Calculated properties

crystal; symmetry; system; method; result; measured
CdHgS2; P4/mmm; -; LDA; "second-order elastic constant C13 58.87 GPa; second-order elastic constant C33 159.1 GPa; second-order elastic constant C44 29.49 GPa; Poisson's ratio νH in the Hill approximation 0.326; longitudinal wave velocity of the polycrystalline aggregate 4.205 km/s; S-wave velocity of the polycrystalline material 2.137 km/s"; -
Hg3GeO4; P1; +1.5% biaxial strain in the (100) plane; TASK; computed band-gap energy 2.70 eV; -
O3-CoO2; -; -; rev-vdW-DF2; average volume per atom 9.8 Å³/atom; CoO2 (Cm): volume = 10.12 Å³/atom (diffraction)
K2ZrTaO6; Fm-3m; -; HSE; "electronic DOS in a window of about ±0.2 eV centered on the Fermi energy 0.442 states/eV per atom; arithmetic mean of the Voigt and Reuss shear moduli 98.76 GPa; VRH Young's modulus 248.8 GPa; second-order elastic constant C11 372.9 GPa; second-order elastic constant C12 71.96 GPa; second-order elastic constant C44 74.04 GPa"; -
ScRuC2; P4/nmm; on the lattice of ScFeC2; PET-OMat-S (machine-learned potential); "arithmetic mean of the Voigt and Reuss shear moduli 107.5 GPa; VRH Young's modulus 293.4 GPa; second-order elastic constant C11 519.1 GPa; second-order elastic constant C12 353.5 GPa; second-order elastic constant C13 233.3 GPa; second-order elastic constant C33 591.0 GPa"; -
zinc-blende CdS; -; +3% uniaxial strain along [110], other dimensions held; LDA; "hole eff. mass (directional harmonic avg.) 0.258 m0; E_strained − E_unstrained 6.401 meV atom⁻¹; axial stress under uniaxial loading (tensile positive) 2.858 GPa"; unstrained CdS (wurtzite, P63mc): hole mass = 0.8 m_e
Ni3Cu2Al; C2/m; -; rSCAN; electronic DOS in a window of about ±0.2 eV centered on the Fermi energy 0.432 states/eV per atom; -
Ga4PBi3; P-43m; on the lattice of Ga4AsBi3; r²SCAN; "optical reflectance for 589 nm light 38.49 %; refractive index at 589 nm 3.652; k (589 nm) 1.452; refractive index at 193 nm 0.903; k (193 nm) 2.193"; -